{"formula": "C6H14N4O8S2", "sg": "#9", "xc": "r²SCAN+rVV10", "effective electron mass at 10° to the c direction [mₑ]": 16, "effective electron mass in the b direction [mₑ]": 26, "CB effective mass m_e* at 10° from the a* direction [mₑ]": 28}
{"formula": "Zn7Al3", "sg": "C2/m", "xc": "r²SCAN", "elastic shear modulus [GPa]": 19.5, "E [GPa]": 54.5, "Poisson's ratio σ": 0.40, "crystal density [g/cm3]": 5.98, "bulk modulus under hydrostatic loading [GPa]": 88.0, "universal anisotropy": 8.1}
{"formula": "Mn3ICl7", "sg": "#8", "xc": "r²SCAN+U+rVV10", "heat of formation [eV/atom]": -1.2}
{"formula": "C18H10N4O4Zn", "sg": "P-1", "xc": "r²SCAN+rVV10", "energy above the hull (EAH) [meV atom⁻¹]": 223, "cohesive energy (E_coh) [eV/atom]": 5.46, "crystal density [g/cm3]": 1.86}
{"formula": "Ca2Mg3", "sg": "#123", "xc": "r²SCAN", "ρλ figure of merit along the worst transport axis [×10⁻¹⁶ Ω m²]": 15.0}
{"formula": "HfMn4In", "sg": "#216", "xc": "r²SCAN", "abs(C_Q) for Mn [MHz]": 36.4, "highest ν_NQR(Mn) [MHz]": 10.3, "zz component of the In electric-field-gradient tensor in its principal axis system [×10²¹ V/m²]": -1.15, "indium electric field gradient (EFG) asymmetry parameter": 0.00, "abs(C_Q) for In [MHz]": 21.5, "highest ν_NQR(In) [MHz]": 3.58}
{"formula": "Fe2CoPt", "sg": "#123", "xc": "r²SCAN", "imaginary part of the dielectric constant due to interband transitions at 3 eV": 17, "imaginary part of the dielectric constant due to interband transitions at 5 eV": 6.1}
{"formula": "PdRhO3", "sg": "#65", "xc": "r²SCAN", "mean Bader basin volume V_Bader of Pd [Å³]": 14.3, "mean Bader basin volume V_Bader of Rh [Å³]": 11.5, "mean Bader basin volume V_Bader of O [Å³]": 10.0}
{"formula": "FeSbTe", "sg": "#14", "xc": "r²SCAN", "ratio of bulk modulus to shear modulus": 1.14, "longitudinal sound velocity [km/s]": 4.45, "shear sound velocity [km/s]": 2.83, "v_m [km/s]": 3.11, "Debye temperature T_D [K]": 334, "κ_ph,min [W/(m K)]": 0.73}
{"formula": "Ti3In", "sg": "Pm-3m", "xc": "r²SCAN", "net spin moment [μB per atom]": 1.2}
{"formula": "CsRbZrF6", "sg": "#163", "xc": "r²SCAN", "shortest Zr–F distance [angstrom]": 2.02, "shortest Rb–F distance [angstrom]": 2.81, "shortest Cs–F distance [angstrom]": 3.02}
{"formula": "CaFe6Ga6", "sg": "#71", "xc": "r²SCAN", "occupation n_3d per Fe atom": 6.8, "mean energy of the filled iron 3d states measured from the Fermi level [eV]": -2.57, "occupation n_4s per Ga atom": 1.3, "mean energy of the filled gallium 4s states measured from the Fermi level [eV]": -6.58, "occupation n_4p per Ga atom": 2.4, "mean energy of the filled gallium 4p states measured from the Fermi level [eV]": -3.41}
{"formula": "Sr2CoO3Cl", "sg": "#11", "xc": "r²SCAN", "Néel transition temperature [K]": 331, "molecular-field ordering temperature [K]": 757, "θ_CW [K]": -674, "spin wave (SW) bandwidth W_SW [meV]": 114, "maximum magnon velocity v_max [km/s]": 50, "measured": "Sr2CoO3Cl (P4/nmm): Néel temperature = 330 K (by neutron diffraction, on a powder)"}
{"formula": "ScTiGa6", "sg": "P4/mmm", "xc": "r²SCAN", "absorption cross section per particle volume (C_abs/V) for a small sphere immersed in water, 400 to 700 nm [μm²/μm³]": 11, "absorption cross section per particle volume (C_abs/V) for a small sphere immersed in water, 700 to 1350 nm [μm²/μm³]": 5.0}
{"formula": "MnNi7Sb2As2", "sg": "#139", "xc": "r²SCAN", "magnetic polarization J [T]": 0.27, "spin polarization at E_F [%]": 10}
{"formula": "Ca2Ni4ZnP3", "sg": "#115", "xc": "r²SCAN", "imaginary part of the dielectric constant due to interband transitions at 3 eV": 7.3, "imaginary part of the dielectric constant due to interband transitions at 5 eV": 7.5}